First-principles data

3R-molybdenum diselenide [R3m], sheet, 3 layers; PBE+D3(BJ) (remark: doubtful); ionization energy: 4.99 eV
ordered Al$_{0.25}$In$_{0.75}$Se [P1], sheet, 1 layer; r2SCAN+D3(BJ) (remark: doubtful); ionization energy: 5.65 eV
W2SSe3 [C2/m], sheet, 2 layers; DFT-LDA; ionization energy: 5.51 eV
AlGa$_{7}$Te$_{2}$Se$_{2}$S$_{4}$, sheet; GGA-PBEsol (remark: doubtful); ionization energy: 5.50 eV
AlBN2 [Cm], (010) surface, 5.3 Å film; GGA-PBE; ionization energy: 5.02 eV
chalcopyrite copper indium diselenide(110) surface, 8.2 Å film; HSEsol; ionization energy: 5.76 eV; vs lab value: CuInSe2 (I-42d): ionisation energy = 5.65 eV (single crystal, (011) face, photoelectron spectroscopy)
MgCdZn$_{2}$S$_{4}$(010) surface [Cm], 5.9 Å film; HSE; ionization energy: 6.82 eV
SiGe [Pmma], (100) surface, 15.8 Å film, hydrogen-capped; HSE06@PBE; ionization energy: 4.79 eV